monoclinic TaNbC (No. 11) | WC | density of states within about 0.4 eV of the Fermi level: 0.396 states/eV per atom
galena (PbS), (001) in-plane biaxial strain of +1%, no out-of-plane cell relaxation | DFT-PBE | calculated band gap: 0.56 eV [observed: unstrained PbS (Fm-3m): band gap 0.41 eV (direct)]
HfSnS4 (P-3m1), +0.8% uniaxial strain along [11-20] | rev-vdW-DF2 (remark: doubtful) | mean electron mass: 0.46 electron masses
orthorhombic KNaS (No. 62) | HSE06@PBE | calculated band gap: 3.68 eV
FeNiCdZn (Pmm2), +1.2% biaxial strain in the (001) plane | DFT-PBE | lattice constant a: 2.788 Å | lattice constant b: 4.425 Å | lattice constant c: 4.715 Å | density: 8.345 g/cm³ | mean distance to the nearest neighbour: 2.636 Å | shortest distance from Ni to its first shell of neighbours: 2.563 Å
tetradymite-type Sb2SeTe2 (No. 166), ε_biax = +0.8% in the (0001) plane | PET-OMat-S+D3(BJ) (machine-learned potential) | energy relative to the unstrained cell: 0.568 meV/atom | mean in-plane stress, positive in tension: 0.379 GPa
rhombohedral ZnSnN2 (No. 160) | PET-MAD-S 1.6+D3(BJ) (machine-learned potential) | volume: 13.4 Å³ per atom
orthorhombic CuNiF4 (No. 65) | DFT-PBE | volume: 11.7 Å³ per atom
trigonal MgZnO2 (No. 156) | CHGNet 0.3.0 (machine-learned potential) | volume: 12.3 Å³ per atom
HgBa2FeO4 (P4/mmm) | DFT-PBEsol | net moment: 0.41 μB per atom
trigonal InGa3SeS3 (No. 156), ε_biax = +0.8% in the (0001) plane | r2SCAN+D3(BJ) | calculated smallest direct gap: 1.396 eV
orthorhombic ZrTiNbN3 (No. 44), ε_biax = +1.6% in the (001) plane | RPBE | volume: 11.3 Å³ per atom
orthorhombic RbNaLi2Cl6 (No. 25), under 3 GPa | PBE+D3 (remark: doubtful) | volume: 21.1 Å³ per atom
rhombohedral AuAg3In (No. 160), ε_biax = -3% in the (0001) plane | DFT-PBEsol | lattice constant a: 2.881 Å | lattice constant c: 36.12 Å | density: 12.19 g/cm³ | mean distance to the nearest neighbour: 2.869 Å | shortest distance from In to its first shell of neighbours: 2.881 Å | longest distance from In to its first shell of neighbours: 3.016 Å
monoclinic NaCO2 (No. 14), [010] axis strained uniaxially by +1% | WC | volume: 11.9 Å³ per atom [observed: unstrained NaCO2 (P21/c): volume 11.92 Å³/atom (295 K, diffraction)]
orthorhombic TlBiW2O6 (No. 25) | DFT (r2SCAN) | calculated band gap: 0.00 eV